First-principles data

According to PET-OMat-S (machine-learned potential), TiTaGeSi3 (space group C2) (at 3 GPa) has a volume of 14.6 Å3/atom.
According to DFT-PBEsol, MgBi (space group P$\bar{6}$m2, no. 187) ((0001) plane strained biaxially by +1%) has a N(E) within ~0.2 eV of E$_F$ of 0.527 states/eV per atom, a mean magnitude of the group velocity on the Fermi surface of 9.945 10⁵ m/s, an energy difference ΔE with respect to the unstrained lattice of 0.937 meV/atom and a mean in-plane stress (negative in compression) of 0.610 GPa.
According to spline MEAM (force field), hexagonal diamond Si ((0001) plane strained biaxially by +2.4%) (remark: without LO-TO splitting) has a highest Γ-point phonon frequency of 491 cm^-1. In experiments on unstrained Si (4-layer polytype, P63/mmc), the highest zone-centre phonon is 516 cm⁻¹ (powder, Raman at room temperature).
At the WC level, SiO$_2$ (space group Ima2, no. 46) ((001) biaxial strain, ε$_∥$ = +2%, ε$_⊥$ = 0) shows an energy difference ΔE with respect to the unstrained lattice of 5.323 meV/atom and a mean in-plane stress (negative in compression) of 2.459 GPa.